Simulation summary

| crystal | space group | case | theory | remark | calculated band gap [eV] | lab value |
|---|---|---|---|---|---|---|
| Tl2Hg3Se4 | C2/c | - | GGA-PBE | - | 1.24 | optical gap 1.57 eV (at an unstated temperature) |
| zinc-blende InP | F-43m | - | revPBE | - | 0.43 | band gap 1.3 eV (sphalerite) |
| scheelite-type KIO4 | - | - | HSE06+D3 | - | 4.59 | - |
| cotunnite-type ThS2 | - | - | B3LYP | - | 2.61 | - |
| α-InCl | - | on the r2SCAN+rVV10 structure | HISS | - | 2.77 | - |
| Ba3InS4Cl | I4/mcm | - | r2SCAN0 | - | 4.90 | - |
| Zn3As2 | P4_2/nmc | on the r2SCAN structure | HISS | - | 0.88 | Zn3As2 (α): band gap 0.93 eV (298 K) |
| OsO4 | C2/c | - | BLYP | it relaxed far from the starting structure | 3.83 | - |
| UO2 | Fm-3m | on the r2SCAN+U structure | r2SCANh | - | 1.77 | band gap 2.1 eV |
| CdSb-type ZnAs | - | on the r2SCAN structure | DD-RSH-CAM with spin-orbit coupling | - | 0.85 | band gap 0.9 eV (diffuse reflectance) |
| CuSO4 | Pnma | - | rVV10 | - | 0.46 | - |
| In4(P2S6)3 | P2_1/c | on the r2SCAN+rVV10 structure | G0W0@r2SCAN, plus r2SCAN's shift by spin-orbit coupling | - | 2.89 | - |